Computed values

formula & space group & case & method & volume per atom [Å³ per atom] & observed \\
\hline
SrBaPCl & R3m & - & PBEsol & 31.4 & - \\
SnCo$_{4}$Fe & C2/m & - & MACE-MPA-0 (machine-learned potential) & 12.6 & - \\
InBPSb & P3m1 & under uniaxial strain of -3.6% in the [1$\bar{1}$00] direction & PBEsol & 21.0 & - \\
zirconium tin carbide MAX phase & - & - & PBEsol & 17.6 & - \\
GaFe$_{5}$Ti$_{4}$ & P4/mmm & - & PET-OMat-S (machine-learned potential) & 12.7 & - \\
Ag$_{3}$PdLa$_{4}$ & Pmm2 & +1.5% biaxial strain parallel to (001) & HSE06 & 28.8 & - \\
infinite-layer CuCaO$_{2}$ & - & - & PBEsol & 11.5 & - \\
MnGe$_{2}$SSe$_{2}$ & Imm2 & - & SOGGA11 & 19.8 & - \\
bismuth indate & Pna2$_{1}$ & - & r2SCAN & 14.2 & volume = 13.99 Å³/atom (diffraction) \\
SbBPAs & R3m & - & BEEF-vdW & 19.3 & - \\
PtRh$_{5}$Fe$_{2}$ & I4/mmm & -1.5% biaxial strain parallel to (001) & r2SCAN & 13.5 & - \\
chalcopyrite silver gallium disulfide & I$\bar{4}$2d & under uniaxial strain of +2% in the [100] direction & HSE06 & 21.8 & unstrained AgGaS2 (I-42d): volume = 21.30 Å³/atom (diffraction) \\
Mo$_{15}$Ta & Pm$\bar{3}$m & - & PET-OMAD-S (machine-learned potential) & 15.5 & - \\
WNbSe$_{5}$ & P2$_{1}$/m & - & r²SCAN+rVV10 & 22.0 & - \\
Cu3Ag6In2 & C2/m & - & PBEsol & 16.0 & - \\
InS & I4/mmm & at 0.5 GPa & PBEsol & 21.6 & InS (Pnnm) at ambient pressure: volume = 23.29 Å³/atom (diffraction) \\
CuMg$_{4}$Se$_{5}$ & Immm & - & r2SCAN & 19.7 & - \\
Sc$_{2}$AsSb & R$\bar{3}$m & - & MACE-MPA-0 (machine-learned potential) & 23.0 & - \\
Al$_{3}$Ga$_{5}$P$_{8}$ & Amm2 & under uniaxial strain of -1% in the [001] direction & HSE06 & 20.3 & - \\
CaSr$_{3}$O & Pm$\bar{3}$m & - & vdW-DF2 & 34.1 & - \\
Li$_{8}$TeSe$_{3}$O$_{16}$ & P2 & - & PET-OMat-S (machine-learned potential) & 10.4 & - \\
PtCo$_{2}$Fe & P4/mmm & - & PBEsol & 11.9 & - \\
BaCa4Te3Se2 & Cm & - & HSE06 & 32.0 & - \\
Nb$_{3}$SbC & Cmcm & - & r2SCAN & 16.4 & - \\